Calculations on neutral antisite Pt on the Al sublattice (PtAl) (5-fold site) in Al6PtSr (P4/mmm, no. 123) (supercell of 32 atoms) with r2SCAN yield a mean outward shift of the defect site's first shell of neighbours of -0.117 Å and a largest shift of a host atom of 0.133 Å.
With HSE06, we obtain for Ga incorporated on the Ta sublattice (GaTa) in TaSi4C5 (P3m1, no. 156) (1 out of 4) a density of states within about 0.4 eV of the Fermi level of 0.035 states/eV per atom.
Calculations on a neutral Sb-site vacancy (VSb) in AlSbSe4 (C2/m, no. 12) (supercell of 36 atoms) with r2SCAN+D3(BJ) yield a mean outward shift of the defect site's first shell of neighbours of -0.506 Å and a largest shift of a host atom of 1.507 Å.
Calculations on Pt substituting for Ag (next to 12 Ag) in AuAg7 (Fm-3m) (1 in 28) with HSE06 yield a substitution energy of -0.06 eV.
With PET-OMat-S (machine-learned potential), we obtain for the (101) face of AlZn4Sc5 (P4/mmm, no. 123) (film 9.7 angstroms in thickness) a surface energy of 1.37 J/m².
With EAM (force field), we obtain for Ti8Ta (I4/mmm) (remark: without LO-TO splitting) a highest zone-center phonon frequency of 244 cm⁻¹.
Calculations on a neutral Cu-site vacancy (VCu) (next to 1 Cu and 11 Pd) in Cu3Pd13 (Amm2, no. 38) (Pd-rich limit, 32-atom supercell) with HSE06 (remark: doubtful: it includes the strain energy of another functional's geometry) yield a formation energy of 1.19 eV.
With r2SCAN, we obtain for Si substituting for Ge in La3GeSe2 (C2/m) (1 in 5) a lattice constant a of 7.555 Å, a lattice constant b of 13.13 Å, a lattice constant c of 4.379 Å, a mean distance from the doped site to its 6 nearest neighbours of 3.042 Å and a change in volume per atom of -0.050 %.
With r2SCAN, we obtain for Cu2SiS3 (Imm2, no. 44) a lattice constant a of 3.634 Å, a lattice constant b of 10.92 Å, a lattice constant c of 5.273 Å, a density of 3.990 g/cm³, a mean distance to the nearest neighbour of 2.182 Å and a mean distance from Si to its 4 nearest neighbours of 2.180 Å. In experiments on Cu2SiS3 (hexagonal (wurtzite), P63mc), the density is 3.81 g/cm³ (experimental, not X-ray).
With r2SCAN, we obtain for the (010) face of Cu4NiCo (Cm, no. 8) (film 3.7 angstroms in thickness) a net magnetic moment of 0.46 μB per atom.
With PBEsol, we obtain for IrCoTi (Imma, no. 74) a volume of 13.6 Å³ per atom.
Calculations on a neutral F-site vacancy (VF) (site 3 of 3) in PdF5 (C2/c, no. 15) (Pd-rich limit, 36-atom supercell) with MACE-MPA-0 (machine-learned potential) (remark: doubtful: it includes the strain energy of another functional's geometry) yield a formation energy of -0.07 eV.
With r2SCAN, we obtain for neutral antisite Al on the In sublattice (AlIn) (site 4 of 4) in Al2GaIn4As7 (R3m, no. 160) (42 atoms per supercell, pure elements as reference) a formation energy of -0.58 eV.
With LDA, we obtain for the (110) face of double perovskite MoYBa2O6 (film 8.8 angstroms in thickness) a density of states within about 0.2 eV of the Fermi level of 0.419 states/eV per atom.
Calculations on a neutral Si-site vacancy (VSi) (site 2 of 5) in SnSi11 (P31m, no. 157) (Sn-rich limit, 36-atom supercell) with r2SCAN (remark: doubtful) yield a formation energy of 3.04 eV.
With SevenNet-l3i5 (machine-learned potential), we obtain for a neutral F-site vacancy (VF) (next to 1 Cd) in CdK2CsF5 (Immm, no. 71) (36 atoms per supercell, pure elements as reference) a formation energy of 3.65 eV.
Calculations on a neutral Se-site vacancy (VSe) (next to 3 As) in a sheet of BiAsSe3 (45 atoms per supercell, pure elements as reference) with r2SCAN (remark: doubtful: it includes the strain energy of another functional's geometry) yield a formation energy of 1.73 eV.
With r2SCAN, we obtain for MnNiCd6 (P4/mmm) a net magnetic moment of 0.47 μB per atom.
With BEEF-vdW, we obtain for a neutral Sr vacancy (16-fold site) in Sr2Pd5P2 (P4/mmm) (36-atom cell) a density of states within about 0.4 eV of the Fermi level of 0.430 states/eV per atom.
With PBEsol, we obtain for Zr incorporated on the Ti sublattice (ZrTi) (site 3 of 3) in Al2CrTi3C2 (P3m1, no. 156) (1 out of 12) a density of states within about 0.4 eV of the Fermi level of 0.489 states/eV per atom.
Calculations on Si incorporated on the N sublattice (SiN) (site 2 of 3) in Al4N3P (Pm, no. 6) (1 out of 12) with PBEsol yield a substitution energy of 5.60 eV.
With MGGAC, we obtain for CaIn2Ir4Sn4 (I-42m) a density of states within about 0.4 eV of the Fermi level of 0.211 states/eV per atom.
With optB88-vdW, we obtain for a (110) film of Pd8In (about 12 Å thick ({100} on the underlying cubic axes), with Pt for the outermost Pd) a work function of 5.96 eV.
With BEEF-vdW, we obtain for neutral antisite Sc on the Sn sublattice (ScSn) in SnSc2As (R-3m, no. 166) (28 atoms per supercell, pure elements as reference) a formation energy of 1.91 eV.
With r2SCAN+rVV10, we obtain for Sb incorporated on the Si sublattice (SbSi) in zinc metasilicate ilmenite (1 out of 8) a net spin moment of the cell of 1 μB and a largest spin moment on one atom of 0.190 μB.
With optB88-vdW, we obtain for In3Ga4P7 (R3m) a computed widest gap near the Fermi level of 0.654 eV and a computed gap between filled and empty levels of 0.654 eV.
With PBEsol+DMFT, we obtain for neutral antisite Au on the Pd sublattice (AuPd) in AuPdZr4 (P4/mmm, no. 123) (supercell of 24 atoms) a largest lasting moment of a d shell in the paramagnet of 0.029 μB and a largest instantaneous moment of a d shell of 0.779 μB.
Calculations on a neutral Mg-on-Ga antisite (9-fold site) in BaMg6Ga4 (P-6m2) (33-atom cell) with HSE06 yield a density of states within about 0.4 eV of the Fermi level of 0.288 states/eV per atom.
With PBEsol, we obtain for CdSnWO6 (P42nm) an elastic constant C13 of 126.4 GPa, an elastic constant C33 of 342.5 GPa, an elastic constant C44 of 49.98 GPa, a Poisson's ratio (Hill average) of 0.336, a longitudinal speed of sound in a polycrystal of 5.874 km/s and a transverse speed of sound in a polycrystal of 2.917 km/s.
Calculations on a 2D sheet of Ga2TeSe (C2/m, no. 12) (3-layer slab) with PBEsol+D3(BJ) yield a computed band gap of 0.82 eV. Measurements on GaTe0.5Se0.5 (alloy, monoclinic, C2/m) find a band gap of 1.8 eV (nanostructure, photoluminescence).
With PBEsol, we obtain for W2Y5S12 (C2/m, no. 12) a volume of 22.0 Å³ per atom.
With HSEsol, we obtain for the (100) face of Sc4AsTe3 (I4/mmm, no. 139) (film 8.5 angstroms in thickness) a computed band gap of 0.00 eV.